Calculated properties

HSE06 with spin-orbit coupling where it matters, averaged at 300 K, over all directions run on cubic La₃Cu₃Sb₄ in I-43d, carriers: holes finished: mean hole mass in HSE06 = 0.59 mₑ
r2SCAN run on monoclinic Al₅O₆ in C2/m finished: formation energy = -2.8 eV per atom
HSE06 run on monoclinic SnO₂ in C2/m finished: volume = 13 Å³ per atom; vs measured: SnO2 (P42/mnm): volume 11.92 Å³/atom (diffraction)
r2SCAN run on trigonal Ba₂Sr₄NiCoFeMo₃O₁₈ in P3 finished: volume = 12 Å³ per atom
HSE06 run on Ag4TeO5 in C2/c finished: calculated band gap = 1.0 eV
r2SCAN run on hexagonal HfInB in P-6m2 finished: bulk modulus = 127 GPa
HSE06 run on B2SeS in R3m finished: volume = 17 Å³ per atom
r²SCAN+rVV10 run on inverse perovskite Ba₃PbO finished: calculated band gap = 0.0 eV
r2SCAN run on monoclinic MgZnWO₅ in C2/m finished: bulk modulus = 56 GPa
r2SCAN run on hexagonal Ni₃SnSb in P-6m2 finished: bulk modulus = 145 GPa
the study of doping limits (r²SCAN+rVV10, against HSE06's band edges) run on rhombohedral Ca₄Sb₂Se₃Cl₂ in R-3m finished: p-type doping limit above the valence-band top = -0.62 eV, n-type doping limit below the conduction-band bottom = 0.19 eV
r2SCAN run on orthorhombic Sc₂Ir₃Al₉(110) surface in Cmcm finished: surface energy = 1.7 J/m²
HSE06+D3 run on tetragonal ZnBeS₂ in I-42d finished: magnetic moment = 0.0 μB per atom
r2SCAN run on TaFeOsAl in F-43m, (110) surface, no spin finished: work function = 4.7 eV
r²SCAN+rVV10 run on monoclinic CsCa₂PdSbO₆ in C2/c finished: formation energy = -2.1 eV per atom
r2SCAN run on hexagonal Hf₅Ge₃Si in P6₃/mcm finished: shear modulus = 94 GPa, Young's modulus = 230 GPa